| Formula | Space group | Case | experiment | Method | Remark | Result |
|---|---|---|---|---|---|---|
| anatase HfO2 | I41/amd | - | HfO2 (P21/c): shear modulus 109.2 GPa (powder, sonic resonance at room temperature); HfO2 (monoclinic, P21/c): Young's modulus 240 GPa (298 K) | PET-OMAD-S (machine-learned potential) | - | shear modulus (Hill average) 29.64 GPa; Young's modulus (Hill average) 84.53 GPa; elastic constant C11 360.2 GPa; elastic constant C12 105.6 GPa; elastic constant C13 143.4 GPa; elastic constant C33 227.3 GPa |
| hcp Ag | P63/mmc | - | Ag (Fm-3m): shear modulus 30.3 GPa (293 K, isotropic aggregate), Young's modulus 83 GPa (polycrystal, annealed, commercial purity) | PBEsol | - | density of states within about 0.2 eV of the Fermi level 0.278 states/eV per atom; mean Fermi velocity 12.92 10⁵ m/s; shear modulus (Hill average) 35.21 GPa; Young's modulus (Hill average) 96.14 GPa; elastic constant C11 175.7 GPa; elastic constant C12 106.8 GPa |
| TiTaAg2 | P-6m2 | - | - | EAM (force field) | without LO-TO splitting | highest zone-center phonon frequency 210 cm-1 |
| Pb2CdS2Se | P-3m1 | - | - | LDA | - | calculated smallest direct gap 0.589 eV |
| NiAs-type ScTe | - | +2.4% uniaxial strain parallel to [0001] | - | PBEsol | without LO-TO splitting | highest zone-center phonon frequency 228 cm-1 |
| cubic GaSb | - | P = 4 GPa | - | PET-OMAD-S (machine-learned potential) | - | volume 26.6 Å³/atom |
| zincblende InP | F-43m | under biaxial strain of +1.5% in the (001) plane, other dimensions fixed | - | PBEsol | - | mean distance to the nearest neighbour 2.571 Å; shortest distance from In to its first shell of neighbours 2.571 Å; longest distance from In to its first shell of neighbours 2.571 Å |
| beta-cristobalite-type GeO2 | I-42d | - | GeO2 (rutile, P42/mnm): optical gap 5.35 eV (direct-allowed transition) | PBEsol | - | calculated smallest direct gap 4.018 eV |
| YSeH | P-6m2 | [11-20] axis strained by +2.4%, remaining dimensions unchanged | - | MACE-MPA-0+D3(BJ) (machine-learned potential) | - | energy relative to the unstrained cell 5.209 meV/atom; uniaxial stress, positive in tension 4.119 GPa |
| Zr2VCN2 | P-3m1 | - | - | PBE | doubtful: it includes the strain energy of another functional's geometry | formation energy -1.17 eV/atom |
| α-BeO | - | - | - | LDA (VWN) | - | mean electron effective mass 0.62 m_e |
| YGaN2 | P-4m2 | -0.75% isotropic strain within the (110) plane | - | PBE | - | hole mass (harmonic mean over directions) 1.373 m_e |
| fcc Li | - | - | volume 21.35 Å³/atom (diffraction) | PBEsol | - | volume 20.2 Å³/atom |
| BeSnS2 | P-4m2 | fixed BeZnS2 cell | - | LDA | - | density of states within about 0.2 eV of the Fermi level 0.382 states/eV per atom; mean Fermi velocity 4.977 10⁵ m/s |
| rocksalt BaS | Fm-3m | -2.4% isotropic strain within the (110) plane | unstrained BaS (Fm-3m): volume 32.58 Å³/atom (diffraction) | revTPSS | - | volume 32.0 Å³/atom |
| 2H-MoSSe | P6_3mc | -1% isotropic strain within the (0001) plane | - | PET-MAD-S 1.6+D3(BJ) (machine-learned potential) | - | mean lattice thermal conductivity at 300 K 37.20 W/(m K); lattice thermal conductivity across the c axis at 300 K 55.07 W/(m K); lattice thermal conductivity along the c axis at 300 K 1.473 W/(m K); mean lattice thermal conductivity at 300 K with a single isotope of each element 40.99 W/(m K) |
| hcp Tc | - | - | - | PW91 | - | density of states within about 0.2 eV of the Fermi level 1.085 states/eV per atom; mean Fermi velocity 5.054 10⁵ m/s; Drude plasma energy (mean over directions) 8.013 eV; Drude plasma energy (in the basal plane) 7.432 eV; Drude plasma energy (along c) 9.063 eV; resistivity times mean free path, ρλ (mean over directions) 4.936 10⁻¹⁶ Ω m² |
| B2 CoAl | - | under biaxial strain of +2.25% in the (111) plane, other dimensions fixed | - | PET-MAD-S 1.6 (machine-learned potential) | - | energy relative to the unstrained cell 14.17 meV/atom; mean in-plane stress, positive in tension 8.597 GPa |
| MgZnTe2 | R3m | - | - | PET-OMAD-S (machine-learned potential) | without LO-TO splitting | highest zone-center phonon frequency 262 cm-1 |
| cubic BP | - | [111] axis strained by +1%, remaining dimensions unchanged | unstrained BP (zinc blende, F-43m): band gap 2.0 eV | PBEsol | - | calculated band gap 1.09 eV |
| hcp Ti | - | -0.8% isotropic strain within the (0001) plane | - | PBEsol | - | resistivity times mean free path, ρλ (in the basal plane) 12.62 10⁻¹⁶ Ω m²; resistivity times mean free path, ρλ (along c) 9.629 10⁻¹⁶ Ω m²; energy relative to the unstrained cell 1.452 meV/atom; mean in-plane stress, positive in tension -1.667 GPa |
| BN | F-43m | +3% uniaxial strain parallel to [110] | - | GFN1-xTB (tight binding) | - | energy relative to the unstrained cell 13.29 meV/atom; uniaxial stress, positive in tension 23.55 GPa |
| 1T-PdTe2 | - | -1.5% uniaxial strain parallel to [11-20] | - | PET-MAD-S 1.6 (machine-learned potential) | - | energy relative to the unstrained cell 1.314 meV/atom; uniaxial stress, positive in tension -1.053 GPa |
| InZnSb | P4/nmm | - | - | PBEsol | without LO-TO splitting | highest zone-center phonon frequency 170 cm-1 |